First-principles data

Q: What does PBE give for Li2ClBr (P3m1) (remark: doubtful: it includes the strain energy of another functional's geometry)?
A: The energy of formation is -1.75 eV/atom.

Task: estimate the PET-OMAD-S (machine-learned potential) result for AlB2-type HfB2 (P6/mmm).
Answer: bulk modulus 226 GPa
When it is measured, the bulk modulus is 282 GPa (powder, radial X-ray diffraction under pressure).

Q: What does revPBE give for a (0001) film of Co (about 14 Å thick, with Pd for the outermost Co)?
A: The work function is 4.79 eV.

Q: What does GW (G0W0@PBE) give for AlGa3N4 (Pm)?
A: The calculated band gap is 3.68 eV.
Experiment gives AlGa3N4 (alloy, P63mc) a band gap of 3.95 eV (film, 106 nm, 300 K, spectroscopic ellipsometry).

Q: What does PBEsol give for WHfO5 (Pm)?
A: The lattice constant a is 3.875 Å, the lattice constant b is 3.795 Å, the lattice constant c is 6.558 Å and the β of the conventional cell is 98.99 °.

Q: What does LDA give for a CsCl-type RuTi(110) slab (film 8.6 angstroms in thickness)?
A: The work function is 4.80 eV.

Q: What does PBEsol give for a C54 TiSi2(100) slab (Fddd) (film 3.6 angstroms in thickness)?
A: The surface energy is 2.20 J/m2.

Q: What does PBE give for In6As5Sb (P3m1)?
A: The energy of formation is -0.22 eV/atom.

Q: What does r²SCAN+rVV10 give for a Sb substitutional on Si in SnZnSi2O7 (C2) (1 out of 6) (remark: doubtful: it includes the strain energy of another functional's geometry)?
A: The substitution energy is 6.68 eV.

Q: What does PBE give for a neutral N interstitial defect in IrRhO4 (Cmmm) (24-atom supercell)?
A: The largest shift of a host atom is 1.214 Å.

Q: What does PBEsol give for the (001) surface of Fe (Fm-3m) (3.4 Å film) (remark: doubtful)?
A: The largest spin moment on one atom is 2.593 μB.

Q: What does r2SCAN give for Na2CuTiS4 (P-6m2)?
A: The density of states within about 0.4 eV of the Fermi level is 0.516 states/eV per atom.

Q: What does PBE give for a FeB-type TiSi(001) slab (film 9.9 angstroms in thickness)?
A: The density of states within about 0.2 eV of the Fermi level is 0.822 states/eV per atom.

Task: estimate the PBEsol result for a Cd2MgC3N6(010) slab (C2/m) (film 5.2 angstroms in thickness).
Answer: surface energy 0.54 J/m2

Task: estimate the WC result for a half-Heusler FeTaSb(110) slab (film 10.5 angstroms in thickness) (remark: doubtful).
Answer: work function 4.03 eV

Q: What does LDA give for a neutral N monovacancy (next to 1 Al and 3 Sc) in AlScN2 (R3m) (28-atom supercell) (remark: doubtful)?
A: The net spin moment of the cell is 0.337 μB and the largest spin moment on one atom is 0.018 μB.

Q: What does PBE give for a Co4Ir(100) slab (C2/m) (film 10.9 angstroms in thickness)?
A: The work function is 4.58 eV.

Q: What does PBEsol give for a GaLi2PTe(110) slab (P4/mmm) (film 10.2 angstroms in thickness)?
A: The density of states within about 0.2 eV of the Fermi level is 0.248 states/eV per atom.

Q: What does MACE-MPA-0 (machine-learned potential) give for a WHf3O8(010) slab (Cmmm) (film 6.9 angstroms in thickness)?
A: The surface energy is 0.80 J/m2.

Task: estimate the PBEsol result for S substituting for Cl in Rb2Cs2PCl (R-3m) (1 in 4) (remark: doubtful).
Answer: net spin moment of the cell 0.001 μB and largest spin moment on one atom 0.000 μB

Task: estimate the rev-vdW-DF2 result for a neutral Se monovacancy in MoWSe2Te2 (P-6m2) (24-atom host supercell, chemical potentials taken from the elemental phases).
Answer: defect formation energy 3.43 eV

Task: estimate the PBEsol result for the (100) surface of MgZn5O6 (C2) (9.7 Å film).
Answer: mean distance to the nearest neighbour 1.924 Å, distance between the film's outermost nuclei 8.124 Å and shortest distance between two atoms 1.851 Å

Q: What does PBEsol give for a neutral Mg monovacancy in ZnMgO2 (R3m) (28-atom supercell)?
A: The net spin moment of the cell is 2 μB and the largest spin moment on one atom is 0.381 μB.

Task: estimate the PBEsol result for a sheet of Ga8Se5S3 (remark: doubtful).
Answer: ionization energy 6.03 eV